Measurements on MgZnO2 (alloy, P63mc) find a band gap of 4.5 eV (film). We ran PBEsol on a (110)-oriented surface of MgZnO2 (#123) (thickness t = 4.2 Å) and found that its calculated smallest direct gap is 2.622 eV.
When HfZrCu (#107) is calculated with PET-MAD-S 1.6 (machine-learned potential), the volume is 18.9 Å³ per atom.